Formula & Space group & System & Method & Result & experiment \\
\hline
LaRu2P2 & I4/mmm & - & PBEsol & length of lattice vector a 4.016 Å; lattice parameter c 10.57 Å; D$_{calc}$ 7.850 g/cm3; average nearest-neighbor distance 2.495 Å & a = 4.025, c = 10.662 Å (ThCr2Si2-type tetragonal, powder X-ray diffraction) \\
Ba$_3$Ti$_2$SnO$_9$ & Pmm2 & +1.5% uniaxial strain along [010] & PBEsol & E$_{strain}$ 2.022 meV per atom; σ$_{uniaxial}$ (tensile > 0) 3.387 GPa & - \\